Computed values

Q: What does r2SCAN give for spinel Fe2MnO4 in No. 227?
A: The spin moment of Mn is 3.69 μB and the spin moment of Fe is 3.87 μB.
In experiments on it, the ordered moment is 4.6 μB (spinel, for Mn, 4.2 K, tetrahedral A-site average, about 81% Mn, rest Fe, neutron diffraction) and the ordered moment is 4.6 μB (spinel, for Fe, 4.2 K, octahedral B-site average, about 90% Fe, rest Mn, neutron diffraction).

Task: estimate the LDA result for rutile MnF2 in P42/mnm.
Answer: spin moment of Mn 4.01 μB
Measurements on it find an ordered moment of 5 μB (rutile, for Mn).

Task: estimate the BLYP result for MnTbO3 in No. 62 (remark: 4f moments left out).
Answer: spin moment of Mn 3.04 μB
Experiment gives it an ordered moment of 3.95 μB (for Mn, the largest moment in an elliptical cycloid, at 12 K, by neutron diffraction, on a powder).

Task: estimate the optB88-vdW result for 2-MnP4 in No. 2.
Answer: spin moment of Mn 0.00 μB

Task: estimate the LDA result for B20 MnSi in No. 198.
Answer: spin moment of Mn 0.66 μB
Measurements on MnSi (P213) find an ordered moment of 0.4 μB (cubic B20, for Mn, helimagnetic ordered state).

Q: What does BEEF-vdW give for Mn2O3 in Pbca?
A: The spin moment of Mn is 3.29 μB.
As measured, Mn2O3 (Pbca) has an ordered moment of 3.3 μB (for Mn, 2 K, neutron powder diffraction).

Task: estimate the HSE06 result for manganocolumbite (Nb2MnO6).
Answer: spin moment of Mn 4.24 μB

Q: What does rVV10 give for scacchite (MnCl2) in R-3m?
A: The spin moment of Mn is 4.33 μB.

Q: What does r2SCAN give for alabandite (MnS)?
A: The spin moment of Mn is 4.30 μB.
Measurements on MnS (Fm-3m) find an ordered moment of 5 μB (α, for Mn, 4.2 K).

Task: estimate the PBEsol result for rhodochrosite (MnCO3) in R-3c.
Answer: spin moment of Mn 4.12 μB
In experiments on it, the ordered moment is 5 μB (calcite, for Mn).

Q: What does r2SCAN+D3 give for wolframite-type MoMnO4 in No. 13 (remark: D3 may have made this false)?
A: The spin moment of Mn is 3.93 μB.

Q: What does r2SCAN+U give for Mn2SiO4 in No. 62?
A: The spin moment of Mn is 4.26 μB.
Experiment gives it an ordered moment of 2.56 μB (tephroite, single crystal, for Mn, 20 K, M1 site, antiferromagnetic component, in applied magnetic field, polarized neutron diffraction).

Q: What does LDA give for Mn4Nb2O9 in P-3c1?
A: The spin moment of Mn is 3.66 μB.
In experiments on Mn4Nb2O9 (P-3c1), the ordered moment is 5 μB (ordered corundum, for Mn).

Q: What does r2SCAN+U give for MnGeO3 in Pbca?
A: The spin moment of Mn is 4.21 μB.
In the lab, it shows an ordered moment of 4.27 μB (orthopyroxene (enstatite type), for Mn, 4.2 K, first Mn sublattice, neutron diffraction).

Task: estimate the r2SCAN0 result for Heusler Ru2MnGa in Fm-3m.
Answer: spin moment of Mn 3.82 μB

Q: What does HSEsol give for SnIrMn in No. 216?
A: The spin moment of Mn is 4.14 μB.